1. Ir<sub>2</sub>PtRh [P4/mmm]: PBEsol ρ 19.57 g/cc, mean nearest-neighbour (NN) spacing 2.635 Å, lattice constant a 3.302 Å, unit-cell edge length c 5.309 Å, average of the 14 shortest interatomic distances from the Ir site 2.858 Å
2. Al<sub>2</sub>GaPSb<sub>2</sub> [Cm]: PBEsol ρ 4.271 g/cc, mean nearest-neighbour (NN) spacing 2.467 Å, lattice constant a 13.86 Å, unit cell dimension b 4.181 Å, unit-cell edge length c 5.903 Å, conventional unit-cell parameter β 115.2 degrees
3. AlNb<sub>2</sub>Ti [P4/mmm]: PBEsol ρ 6.502 g/cc, mean nearest-neighbour (NN) spacing 2.796 Å, lattice constant a 3.378 Å, unit-cell edge length c 5.834 Å, average of the 14 shortest interatomic distances from the Nb site 2.981 Å
4. Heusler LuPd2Pb [Fm-3m]: PBEsol ρ 13.04 g/cc, mean nearest-neighbour (NN) spacing 2.909 Å, lattice constant a 6.717 Å, average of the 8 shortest interatomic distances from the Pb site 2.909 Å [measured: a = 6.73 Å (powder X-ray diffraction)]
5. B<sub>4</sub>P<sub>3</sub>N [Cm]: PBEsol ρ 3.084 g/cc, mean nearest-neighbour (NN) spacing 1.780 Å, lattice constant a 11.38 Å, unit cell dimension b 3.042 Å, unit-cell edge length c 5.269 Å, conventional unit-cell parameter β 117.5 degrees
6. Cu<sub>2</sub>TaTi [P4/mmm]: PBEsol ρ 10.40 g/cc, mean nearest-neighbour (NN) spacing 2.608 Å, lattice constant a 2.996 Å, unit-cell edge length c 6.333 Å, average of the 14 shortest interatomic distances from the Cu site 2.821 Å
7. half-Heusler ZnLiAs [F-43m]: PBEsol ρ 4.805 g/cc, mean nearest-neighbour (NN) spacing 2.547 Å, lattice constant a 5.882 Å, mean separation ⟨d⟩ between arsenic and its 8 closest neighbors 2.547 Å [measured: density = 4.58 g/cm³ (zincblende), a = 5.924 Å (fluorite)]
8. Hf [Fm-3m]: PBEsol ρ 13.80 g/cc, mean nearest-neighbour (NN) spacing 3.120 Å, lattice constant a 4.413 Å, average of the 12 shortest interatomic distances from the Hf site 3.120 Å [measured: Hf (hexagonal, P63/mmc): density = 13.31 g/cm³ (298 K)]
9. pyrite-type RuS2 [Pa-3]: PBEsol ρ 6.317 g/cc, mean nearest-neighbour (NN) spacing 2.242 Å, lattice constant a 5.580 Å, average of the 6 shortest interatomic distances from the Ru site 2.335 Å [measured: density = 6.248 g/cm³ (laurite, X-ray density), a = 5.612 Å (pyrite type, X-ray diffraction)]
10. WV<sub>3</sub> [Fm-3m]: PBEsol ρ 10.27 g/cc, mean nearest-neighbour (NN) spacing 2.605 Å, lattice constant a 6.017 Å, mean separation ⟨d⟩ between vanadium and its 8 closest neighbors 2.605 Å, mean separation ⟨d⟩ between tungsten and its 8 closest neighbors 2.605 Å
11. Al<sub>2</sub>RhNi [P4/mmm]: PBEsol ρ 7.174 g/cc, mean nearest-neighbour (NN) spacing 2.513 Å, lattice constant a 2.931 Å, unit-cell edge length c 5.808 Å, average of the 8 shortest interatomic distances from the Rh site 2.567 Å
12. Al<sub>2</sub>InP<sub>2</sub>As [I-4m2]: PBEsol ρ 3.709 g/cc, mean nearest-neighbour (NN) spacing 2.422 Å, lattice constant a 4.011 Å, unit-cell edge length c 17.01 Å, average of the 4 shortest interatomic distances from the As site 2.456 Å
13. NbMo2Pt [P42/mmc]: r2SCAN ρ 12.41 g/cc, mean nearest-neighbour (NN) spacing 2.592 Å, lattice constant a 5.036 Å, unit-cell edge length c 5.065 Å, average of the 14 shortest interatomic distances from the Nb site 2.932 Å
14. ordered Al<sub>0.5</sub>Ga<sub>0.5</sub>N [R-3m]: PBEsol ρ 5.849 g/cc, mean nearest-neighbour (NN) spacing 2.055 Å, lattice constant a 2.925 Å, unit-cell edge length c 14.33 Å, average of the 6 shortest interatomic distances from the Al site 2.040 Å
15. fluorite-type LaH2 [Fm-3m], -1% biaxial strain in the (001) plane: PBEsol ρ 5.390 g/cc, mean nearest-neighbour (NN) spacing 2.416 Å, minimum first-shell distance around La 2.416 Å, d<sub>max</sub> from La to its first coordination shell 2.416 Å, out-of-plane strain ε<sub>⊥</sub> for the (001) orientation 1.156 % [measured: unstrained LaH2 (Fm-3m): density = 5120 kg/m³]
16. VNbN2 [P-6m2]: PBEsol ρ 7.466 g/cc, mean nearest-neighbour (NN) spacing 2.109 Å, lattice constant a 2.837 Å, unit-cell edge length c 5.485 Å, average of the 6 shortest interatomic distances from the V site 2.081 Å
17. BiMg<sub>3</sub>Sb [C2/m]: PBEsol ρ 5.028 g/cc, mean nearest-neighbour (NN) spacing 2.898 Å, lattice constant a 16.55 Å, unit cell dimension b 4.611 Å, unit-cell edge length c 7.961 Å, conventional unit-cell parameter β 118.7 degrees
18. HfNbCN [P4/mmm]: PBEsol ρ 10.99 g/cc, mean nearest-neighbour (NN) spacing 2.233 Å, lattice constant a 3.158 Å, unit-cell edge length c 4.507 Å, average of the 6 shortest interatomic distances from the Nb site 2.240 Å
19. AlRu<sub>2</sub>Nb [P4/mmm]: PBEsol ρ 9.326 g/cc, mean nearest-neighbour (NN) spacing 2.651 Å, lattice constant a 4.286 Å, unit-cell edge length c 3.122 Å, average of the 8 shortest interatomic distances from the Nb site 2.651 Å
20. LiCa [Pm-3m]: PBEsol ρ 1.277 g/cc, mean nearest-neighbour (NN) spacing 3.412 Å, lattice constant a 3.939 Å, average of the 8 shortest interatomic distances from the Li site 3.412 Å
21. L11 AgPt [R-3m]: PBEsol ρ 16.11 g/cc, mean nearest-neighbour (NN) spacing 2.767 Å, lattice constant a 2.767 Å, unit-cell edge length c 14.13 Å, average of the 12 shortest interatomic distances from the Ag site 2.806 Å
22. TaHfCN [P3m1]: PBEsol ρ 14.29 g/cc, mean nearest-neighbour (NN) spacing 2.216 Å, lattice constant a 3.096 Å, unit-cell edge length c 5.395 Å, average of the 6 shortest interatomic distances from the Hf site 2.266 Å
23. Al<sub>4</sub>Rh<sub>3</sub>Ir [Im-3m]: PBEsol ρ 9.577 g/cc, mean nearest-neighbour (NN) spacing 2.578 Å, lattice constant a 5.955 Å, mean separation ⟨d⟩ between iridium and its 8 closest neighbors 2.578 Å, mean separation ⟨d⟩ between rhodium and its 8 closest neighbors 2.578 Å
24. AgTi<sub>2</sub> [I4/mmm]: PBEsol ρ 6.789 g/cc, mean nearest-neighbour (NN) spacing 2.808 Å, lattice constant a 2.896 Å, unit-cell edge length c 11.88 Å, average of the 12 shortest interatomic distances from the Ti site 2.851 Å [measured: a = 2.95 Å (MoSi2 type (C11b))]